DFT results

| crystal | space group | case | method | remark | calculated minimum direct band gap [eV] | experiment |
|---|---|---|---|---|---|---|
| barium lanthanum niobium oxide (Ba₂LaNbO₆) | C2/m | -1.5% uniaxial deformation along [001] | HSE06@PBE | - | 5.092 | - |
| NaNO₂ | Imm2 | +4.5% shear deformation between [001] and [100] | GLLB-SC | - | 4.604 | unstrained NaNO2 (Imm2): optical gap 3.14 eV (293.15 K, optical absorption edge) |
| scandium yttrium aluminum nitride (Sc₄YAl₂N₇) | R3m | - | LAK | - | 1.634 | - |
| marcasite FeS2 | Pnnm | +3% biaxial strain in the (001) plane, other dimensions held | LDA | - | 1.017 | - |
| strontium calcium titanium oxide (SrCaTi₂O₆) | P4mm | - | r²SCAN | - | 2.696 | - |
| CdI2-type HfSe₂ | - | under biaxial strain of -3% in the (0001) plane | HSE | doubtful: the step to a band edge, which was taken from another method's bands, may not hold here | 1.679 | unstrained HfSe2 (1T, P-3m1): smallest direct gap 2.02 eV (reflectivity) |
| ScAl2N3 | Cm | - | GGA-PBEsol | - | 3.432 | - |
| CuPt-ordered InP₀.₅As₀.₅ | - | - | r²SCAN | - | 0.473 | - |
| ordered Ge₁.₅Si₁.₅N₄ | Cc | under biaxial strain of -1% in the (100) plane | GGA-PBEsol | - | 3.470 | - |
| 10H-SiC | P3m1 | - | PBE+D3(BJ) | - | 3.174 | SiC (3C, F-43m): smallest direct gap 6.0 eV (298 K) |
| aluminum gallium oxide (AlGaO₃) | R3c | - | PBE0 | - | 6.887 | AlGaO3 (alloy, R-3c): band gap 6.45 eV (film, XPS energy-loss onset) |
| Mo4SSeTe6 | P3m1 | - | r2SCAN+rVV10 | doubtful: the gap is so narrow that the bands may be crossed or inverted | 0.353 | - |
| CdZnSSe | P3m1 | under biaxial strain of +2.4% in the (0001) plane | r²SCAN | - | 1.565 | Cd0.5Zn0.5S0.5Se0.5 (wurtzite, P63mc): band gap 2.43 eV (film, 300 K, optical transmission) |
| strontium titanium oxide (SrTiO₃) | P4mm | - | r²SCAN | - | 2.933 | SrTiO3 (Pm-3m): smallest direct gap 3.74 eV (photoelectrolysis quantum efficiency) |
| TiSiO₄ | Cmmm | in the SnSiO₄ lattice | GW (G0W0 from LDA) | - | 2.635 | - |
| ordered Sc₀.₅Ga₀.₅N | P3̄m1 | in the ScAlN₂ lattice | r²SCAN | - | 1.284 | - |
| In7Te10 | R32 | - | GGA-PBE | - | 0.876 | - |
| ordered Zn₀.₅Hg₀.₅I₂ | P4̄m2 | under biaxial strain of +1.2% in the (001) plane | HSE06@PBE | - | 2.445 | - |
| barium zirconium tin oxide (Ba₃ZrSn₂O₉) | Cmmm | - | HSE06@PBE | - | 3.723 | - |
| ordered Mg₀.₅Zn₀.₅O | P3m1 | under biaxial strain of +2% in the (0001) plane | HSE06@PBE | - | 3.231 | Mg0.5Zn0.5O (alloy, P63mc): band gap 4.5 eV (film) |
| InAl3Sb4 | Amm2 | -1% uniaxial strain along [001] | GGA-PBE | - | 0.719 | - |
| rutile TiO₂ | - | under biaxial strain of +1.2% in the (001) plane | LDA | - | 1.871 | unstrained TiO2 (rutile, P42/mnm): smallest direct gap 3.2 eV |
| cadmium mercury zinc sulfide (CdHgZn₂S₄) | P3m1 | under biaxial strain of -1% in the (0001) plane | HSE06@PBE | - | 1.628 | - |
| Li₃PS₄ | I4̄2m | - | GGA-PBEsol | - | 2.789 | - |